First-principles data

LDA run on Pt3HgIn2 (P4/mmm) finished: formation energy per atom = -0.3 eV/atom
HSE06 run on Mo5Hf (Cmmm) finished: formation energy per atom = 0.0 eV/atom
HISS run on FeMnYGe2 (I-4m2), under biaxial strain of +1.5% in the (001) plane finished: calculated VBM–CBM gap = 0.0 eV
SevenNet-l3i5 (machine-learned potential) run on ordered FeAl1.5Ga0.5 (Fd-3m) finished: B_0 = 120 GPa
PBE0 run on ordered SrTe0.75S0.25 (Pm-3m), uniaxial [001] strain of -1% finished: calculated VBM–CBM gap = 3.4 eV
rev-vdW-DF2 run on HBr phase III, under biaxial strain of +2.4% in the (001) plane finished: atomic volume = 23 A^3/atom; vs experimental value: unstrained HBr (Cmc21): volume 23.36 Å³/atom (diffraction)
PBEsol run on PbSnSeTe (I-4m2) finished: atomic volume = 30 A^3/atom
MACE-MPA-0 (machine-learned potential) run on SnPbLi2O4 (P-6m2) finished: B_0 = 75 GPa
HSE06 run on α-MoNiO4 (C2/m), under biaxial strain of +0.8% in the (001) plane finished: calculated VBM–CBM gap = 4.2 eV; vs experimental value: unstrained MoNiO4 (C2/m): band gap 2.2 eV
PBEsol run on Na9NTe3 (Pm-3m) (remark: doubtful) finished: m_h* (harmonic average over directions) = 1.428 m0
BEEF-vdW run on LaSeH (P-6m2) finished: lowest zone-center optical phonon frequency (negative if imaginary) = 137.9 cm⁻¹, strong-absorption onset (α = 10 μm⁻¹) = 2.778 eV, spectral reflectance at 589 nm = 27.31 %, refractive index at 589 nm = 3.189, absorption index k at 589 nm = 0.000, refractive index at 193 nm = 1.681
TM run on WNbTi2C3 (Cm) finished: D(E) averaged from about 0.2 eV below to about 0.2 eV above E_F = 0.386 states/eV per atom
TASK run on Nb2Pt2S7Te (Pm) finished: calculated minimum vertical band gap = 0.613 eV
HSE06 run on Zn3BaSi (P4/nmm) finished: D(E) averaged from about 0.2 eV below to about 0.2 eV above E_F = 0.371 states/eV per atom
PBEsol run on CoIrSc2 (P4/mmm) finished: magnetic moment = 0.1 Bohr magnetons per atom
PET-MAD-S 1.6 (machine-learned potential) run on ZnHg4SeTe4 (Cm), using the Cd4ZnSeTe4 cell parameters finished: B_0 = 44 GPa
PET-MAD-S 1.6 (machine-learned potential) run on BiAg3Se4 (P-43m) finished: modulus of rigidity (Hill average) = 7.28 GPa, VRH Young's modulus = 20.70 GPa, elastic tensor component C11 = 50.13 GPa, elastic tensor component C12 = 41.59 GPa, elastic tensor component C44 = 10.40 GPa, Poisson's ratio (Hill) = 0.422
r2SCAN+D3(BJ) run on ScAuO2 (R-3m), using the AgScO2 cell parameters finished: m_h* (harmonic average over directions) = 0.398 m0
MACE-MPA-0 (machine-learned potential) run on MoC (P-6m2), using the VC cell parameters finished: modulus of rigidity (Hill average) = 182.7 GPa, VRH Young's modulus = 494.9 GPa, elastic tensor component C11 = 739.0 GPa, elastic tensor component C12 = 371.6 GPa, elastic tensor component C13 = 476.5 GPa, elastic tensor component C33 = 1151 GPa
rev-vdW-DF2 run on ScGa2BN4 (R3m) finished: m_h* (harmonic average over directions) = 0.652 m0
r2SCAN run on WRuO5 (C2/c) finished: atomic volume = 12 A^3/atom
PBEsol run on In4NAs3 (P3m1) finished: D(E) averaged from about 0.2 eV below to about 0.2 eV above E_F = 0.100 states/eV per atom
PBE0 run on SnCrRbSe4 (P1), P1 ordered phase, 67% dissimilar pairs (remark: doubtful: it includes the strain energy of another functional's geometry) finished: configurational energy (Pm ordering taken as zero) = 1.483 meV atom⁻¹
MACE-MPA-0 (machine-learned potential) run on TiSi3TaC5 (P3m1) finished: B_0 = 185 GPa
PET-OMAD-S+D3(BJ) (machine-learned potential) run on C7H10O5 (P2_1) finished: atomic volume = 9 A^3/atom; vs experimental value: volume 9.03 Å³/atom (100 K, diffraction)
r2SCAN run on Cu3Pt2Ir (Pmmm), using the CoPt2Cu3 cell parameters finished: D(E) averaged from about 0.2 eV below to about 0.2 eV above E_F = 0.660 states/eV per atom, modulus of rigidity (Hill average) = 78.97 GPa, VRH Young's modulus = 216.5 GPa, Poisson's ratio (Hill) = 0.370, longitudinal wave speed c_L in a polycrystal = 4.801 km s⁻¹, S-wave velocity of the polycrystalline material = 2.177 km s⁻¹
r2SCAN run on AgPdK5O2 (P4/mmm), uniaxial [001] strain of +2% finished: calculated minimum vertical band gap = 0.271 eV
HSE06 run on MnCaAsH (P4/nmm) finished: magnetic moment = 0.7 Bohr magnetons per atom
HLE16 run on C18H16O4S2 (P2_1/c), at a pressure of 4 GPa finished: calculated minimum vertical band gap = 2.776 eV
HSE06 run on Mn2PtSc3 (P4/mmm) finished: B_0 = 83 GPa
HSE06 run on Hg2MgS3 (Cc) finished: configurational energy (Imm2 ordering taken as zero) = 0.073 meV atom⁻¹
HSE06 run on Ti3Te (Pm-3n) (remark: without LO-TO splitting) finished: ω_max(Γ) = 330 cm⁻¹